First-principles data

| crystal | symmetry | theory | remark | ΔHf [eV atom⁻¹] | lab value |
|---|---|---|---|---|---|
| ordered RuAl1.75In1.25 | Cm | PBEsol | - | -0.29 | - |
| Sc3Se2S2 | C2/m | r2SCAN+SOC | doubtful: it includes the strain energy of another functional's geometry | -2.12 | - |
| KCa2InI6 | R3 | PET-MAD-S 1.6 (machine-learned potential) | - | -1.68 | - |
| CdGaAsS | R3m | HSE06 | - | -0.61 | - |
| CaCrOS | Cmc21 | HSE06 | doubtful | -1.91 | - |
| Cu2GeSTeSe | P21 | PBEsol | - | -0.18 | - |
| Mo3B2 | P4/mbm | r2SCAN | - | -0.40 | - |
| NbNi | P4/mmm | HSE06 | doubtful: it includes the strain energy of another functional's geometry | -0.08 | Nb6.5Ni6.5 (alloy, R-3m): formation enthalpy = -293.8 kJ/mol, or -0.2342 eV/atom (calorimetry) |